DFT-PBEsol run on Sc2InSe4Cl in C2/m (remark: doubtful) finished: mean clamped-ion dielectric constant = 13.65, static refractive index n(0) averaged over directions = 3.695
PET-OMat-S (machine-learned potential) run on BeZn4S5 in R3m finished: lowest ω_opt(Γ) (< 0 if imaginary) = 52.31 cm^-1
DFT-HSE06 run on RbSr2BiO5 in Immm finished: theoretical band gap E_g = 2.89 eV
DFT-PBEsol run on Ti4AlCN2 in P-6m2 finished: E_form = -1.32 eV/atom
DFT-r2SCAN run on HgCu5 in P4/mmm finished: E_form = 0.10 eV/atom
DFT-r2SCAN run on HfScRu in Pmmm, +1.5% uniaxial strain along [010], other dimensions held finished: average nearest-neighbor distance = 2.827 angstrom, shortest bond length from Sc to its first coordination sphere = 2.749 angstrom, maximum distance from Sc to its first-shell neighbors = 3.262 angstrom
DFT-r2SCAN run on ordered Sn0.4Ge0.6Se in Immm, biaxial ε_∥ = +1.5%, (001) plane finished: unit cell dimension a = 4.134 angstrom, unit-cell parameter b = 5.884 angstrom, c-axis lattice parameter = 20.33 angstrom, volumetric mass density = 5.709 g/cm³, average nearest-neighbor distance = 2.859 angstrom, shortest bond length from Ge to its first coordination sphere = 2.827 angstrom
rev-vdW-DF2 run on MnS6F2 in C2/m, biaxial ε_∥ = -2.4%, (010) plane finished: net magnetic moment μ = 0.56 Bohr magnetons per atom
evGW0@r²SCAN run on InGeS3 in C2/m, pressurized to 1 GPa finished: theoretical band gap E_g = 1.96 eV
WC run on cubic LaCuO3 finished: E_form = -2.07 eV/atom
DFT-r2SCAN run on ordered SnS0.6Te0.4 in Immm finished: V/N = 27.6 A^3/atom
r²SCAN+rVV10 run on C2H9N4O4As in Cc, same cell size and shape as C2H9N4O4P finished: theoretical smallest valence-to-conduction band gap at the same k-point = 5.355 eV
DFT-PBEsol run on Co3PtPd3Al in C2/c finished: E_form = -0.15 eV/atom
DFT-HSE06 run on Mg2CuAlS4 in I-42m finished: E_form = -1.25 eV/atom
DFT-r2SCAN run on CdAg3 in C2/m finished: V/N = 18.0 A^3/atom
rigid-ion Morse (force field) run on BaCaTi2O6 in Pmm2, biaxial ε_∥ = -1.2%, (100) plane (remark: doubtful) finished: elastic strain energy = 2.856 meV per atom, mean in-plane normal stress in the tension-positive convention = -3.200 GPa
rev-vdW-DF2 run on NbMo2S3Se3 in P3m1, uniaxial strain ε = -0.5% along [1-100] finished: V/N = 19.4 A^3/atom
DFT-r2SCAN run on La2Mo2C3 in C2/m, biaxial ε_∥ = +3%, (100) plane finished: V/N = 17.1 A^3/atom
HSE06+D3(BJ) run on C8H7BrO2 in P-1, biaxial ε_∥ = +2%, (001) plane finished: theoretical band gap E_g = 3.46 eV
PET-OMat-S (machine-learned potential) run on NiAg5In4 in C2/m, +2.4% biaxial (001) strain at constant perpendicular cell length finished: elastic strain energy = 9.471 meV per atom, mean in-plane normal stress in the tension-positive convention = 2.771 GPa
PBE+U run on Cs2CrV2O8 in Pba2 finished: V/N = 19.6 A^3/atom
r²SCAN+D3(BJ) run on Bi4SSeTe4 in Cm finished: ⟨d_NN⟩ (Bi site, 6-fold coordination) = 3.090 angstrom
M06-SX run on 15R-ZnS in R3m, +1.5% uniaxial strain along [0001] finished: theoretical band gap E_g = 3.37 eV [measured: unstrained ZnS (sphalerite, F-43m): band gap 3.6 eV (at Γ)]
MACE-MPA-0 (machine-learned potential) run on HfNbSnS6 in P-31c (remark: doubtful: it includes the strain energy of another functional's geometry) finished: ΔE relative to the P312 configuration = -2.429 meV per atom
MS-B86bl run on LuZrSi2 in Amm2 finished: density of electronic states g(E) within roughly 0.2 eV on either side of the Fermi level = 0.406 states/eV per atom, average Fermi velocity = 4.142 10⁵ m/s
DFT-HSE06 run on MnFe5Ga4 in P4/mmm (remark: doubtful: the cell isn't fully relaxed) finished: density of electronic states g(E) within roughly 0.2 eV on either side of the Fermi level = 0.355 states/eV per atom, spin polarization around the Fermi energy = -31.35 %, largest local magnetic moment (spin contribution) = 3.867 μB
DFT-PBEsol run on Ru2Co2Cu in I4mm finished: E_form = 0.20 eV/atom
MN15-L run on Nb3CoNi2Si3 in P3m1 finished: density of electronic states g(E) within roughly 0.2 eV on either side of the Fermi level = 0.458 states/eV per atom
vdW-DF-cx run on B2 FeRh in Pm-3m finished: V/N = 13.2 A^3/atom [measured: volume 13.41 Å³/atom (diffraction)]
DFT-PBEsol run on In5N4P in R3m, -1% uniaxial strain along [11-20] finished: density of electronic states g(E) within roughly 0.2 eV on either side of the Fermi level = 0.060 states/eV per atom, elastic strain energy = 0.719 meV per atom, σ (uniaxial, tension positive) = -1.276 GPa
DFT-r2SCAN run on Nb2Mo5 in I4/mmm finished: volumetric mass density = 9.721 g/cm³, average nearest-neighbor distance = 2.744 angstrom, unit cell dimension a = 3.186 angstrom, c-axis lattice parameter = 22.40 angstrom, ⟨d_NN⟩ (Nb site, 8-fold coordination) = 2.786 angstrom
DFT-HSE06 run on W5AlN6 in P3m1 finished: V/N = 11.4 A^3/atom